Calculated properties

Sc3Pd2 [P4/mmm] / PBEsol / average DOS within approximately ±0.2 eV of the Fermi level 1.038 states/eV per atom
delta-AuSn, nickel at the gold position (Ni(Au)), 1 out of 16 / MS-PBEl (remark: doubtful: it includes the strain energy of another functional's geometry) / ΔE_sub 0.03 eV
Cr5S8 [#12] / LDA (remark: not the ground state) / average DOS within approximately ±0.4 eV of the Fermi level 0.432 states/eV per atom / near-EF spin polarization 90.84 % / largest on-site spin moment 3.250 μB
PdAg15 [P-6m2], neutral Ag vacancy (site 1 of 5), 32-atom cell, Ag-rich / LDA (remark: doubtful: it includes the strain energy of another functional's geometry) / formation energy E_f 1.34 eV
Zn2Y3InGe2N8 [C2] / PBEsol / calculated E_gap 1.00 eV
EuPtGe [P213] / HSE06 (remark: doubtful: it includes the strain energy of another functional's geometry) / formation enthalpy -0.98 eV per atom
Mo6CuPt [#200] / EAM (force field) / incompressibility 225 GPa
Hf3TiSe8, sheet / WC / electron affinity χ 5.34 eV
CoGaSn [#216], zinc at the gallium position (Zn(Ga)), 1 out of 8 / r2SCAN / ΔE_sub 0.34 eV
SiBiTe3, sheet / r2SCAN+D4 / valence band maximum below the vacuum level 5.51 eV
ZrMo3S5Te3 [P3m1], As substituting for S (site 4 of 5), 1 in 20 / r2SCAN+D3(BJ) / unit-cell edge length a 3.352 angstrom / c 26.21 angstrom / average distance from the dopant site to its 3 nearest neighbors 2.586 angstrom / change in average atomic volume 0.394 %
RbSbF3Br [#2], germanium at the antimony position (Ge(Sb)), 1 out of 6 / BLYP / calculated width of the largest electronic gap close to EF 2.569 eV / calculated energy separation between the highest filled and lowest empty states 0.492 eV
2H-InAs / HISS / atomic volume 27.9 Å3/atom; vs experiment: InAs (F-43m): volume 27.79 Å³/atom (diffraction)
Pb8S5Se3 [#1] / PBEsol / unit-cell edge length a 4.229 angstrom / lattice parameter b 9.466 angstrom / c 11.18 angstrom
In2SbTe [#123], neutral indium vacancy (V(In)) (next to 4 Sb and 2 Te), 32-atom supercell, referenced to the pure elements / SevenNet-0 (machine-learned potential) / formation energy E_f 0.54 eV
Ir3Co4(11-20) surface [#160], 5.2 Å thick / MACE-MPA-0 (machine-learned potential) / specific surface energy 2.48 J/m2